Simulation summary

HSE gives the (001) surface of YInN2 (I41/amd) (9.3 Å film) (remark: doubtful: the step to a band edge, which was taken from another method's bands, may not hold here) an electron affinity of 3.48 eV.
r2SCAN+rVV10 predicts that lithium manganese chloride (Li6MnCl8) (No. 225) has a magnetic moment of 0.33 μB/atom.
GGA-PBEsol gives chromium(III) fluoride (No. 167) a volume of 11.5 Å³/atom.
GGA-PBEsol predicts that the (11-20) surface of Ga2In3P2As3 (No. 160) (6.2 Å thick film) has an ionization potential of 5.09 eV.
rigid-ion Morse (force field) predicts that TiZrSrBaO6 (No. 47) has a shear modulus (Hill average) of 95.28 GPa, a Young's modulus (Hill average) of 241.3 GPa, a highest zone-centre vibration of the computed cell of 900.8 cm⁻¹, a Poisson's ratio (Hill average) of 0.266, a longitudinal speed of sound in a polycrystal of 7.268 km/s and a transverse speed of sound in a polycrystal of 4.102 km/s.
GGA-PBEsol predicts that the (0001) surface of Lu-Al compound LuAl3 (No. 194) (4.6 Å thick film) (remark: doubtful) has a density of states within about 0.2 eV of the Fermi level of 0.734 states/eV per atom.
optB88-vdW gives the Ni-Fe compound NiFe (No. 187) a magnetic moment of 1.50 μB/atom. When Fe0.5Ni0.5 (alloy, Fm-3m) is measured, the saturation moment per atom is 1.65 μB (magnetisation).
r²SCAN gives vanadium gallium sulfide (V4GaS8) (No. 216) a magnetic moment of 0.38 μB/atom. As measured, V4GaS8 (F-43m) has a saturation moment per atom of 0.062 μB.
GGA-PBE gives hafnium titanium silicide (HfTiSi2) (No. 26) a density of states within about 0.2 eV of the Fermi level of 0.280 states/eV per atom.
mBJ predicts that C substituting for N (site 1 of 2) in Sc2GaN3 (Immm) (1 in 15) has a net spin moment of the cell of 1 μB and a largest spin moment on one atom of 0.318 μB.
GGA-PBEsol gives the (101) surface of Be-Ta compound BeTa2 (No. 140) (7.5 Å thick film) a surface energy of 3.11 J/m2.
r2SCAN+rVV10 predicts that Bi substituting for Ge in PtPdGeSi (P21/m) (1 in 8) (remark: doubtful: it includes the strain energy of another functional's geometry) has a substitution energy of 1.40 eV.
HSE06@PBE gives the (110) surface of B2 cesium chloride (17.3 Å thick film) a calculated band gap of 5.68 eV. As measured, bulk CsCl (Pm-3m) has a band gap of 8.3 eV.
GGA-PBEsol predicts that the V_Nb[0] defect in Ti-Nb-Ru compound TiNbRu2 (No. 225) (32-atom simulation cell) has a mean outward shift of the defect site's first shell of neighbours of -0.005 Å and a largest shift of a host atom of 0.108 Å.
GGA-PBEsol predicts that GaAlScLaO6 (No. 146) (remark: doubtful) has a hole mass (harmonic mean over directions) of 1.949 m_e.
PBE+D3(BJ) predicts that AlGaSbAs (No. 6) has a shear modulus (Hill average) of 35.13 GPa, a Young's modulus (Hill average) of 88.21 GPa, a highest zone-centre vibration of the computed cell of 350.2 cm⁻¹, an energy of mixing from GaAlSb2 and GaAlAs2 in the R3m structure of 32.16 meV/atom, a Poisson's ratio (Hill average) of 0.255 and a Vickers hardness (empirical estimate) of 5.305 GPa.